First-principles data

- In₂Cu₂Pd₂TiZr (space group P4̄m2): AM05 average DOS within approximately ±0.2 eV of the Fermi level 0.461 states/eV per atom
- infinite-layer SrCuO2 (space group P4/mmm), +1.6% biaxial strain in the (001) plane, other dimensions held: DFT-HSE06 (remark: without LO-TO splitting) top zone-centre optical mode 456 cm^-1; vs observed: unstrained SrCuO2 (Cmcm): highest zone-centre phonon 580 cm⁻¹ (single crystal, polarized far-infrared reflectivity fit)
- Sc₆As₂PSe₃ (space group C2/m): PET-OMat-S (machine-learned potential) formation energy from the elements -1.55 eV/atom
- YSc2AlN4 (space group Cmmm), +3.6% biaxial strain in the (010) plane: DFT-HSE06 calculated Eg^dir 1.284 eV
- Ge6SiC (space group P3m1), +1.5% biaxial strain in the (0001) plane: DFT-HSE06 average volume per atom 20.3 A^3/atom
- VRh3 (space group Pm-3m), +1.5% uniaxial strain along [111], other dimensions held: HSE12 calculated band gap Eg 0.00 eV
- Cu₄NiZr (space group F4̄3m): DFT-PBEsol (remark: without LO-TO splitting) top zone-centre optical mode 377 cm^-1
- ZnCuLa₂Si₂ (space group Amm2): DFT-r2SCAN average volume per atom 22.1 A^3/atom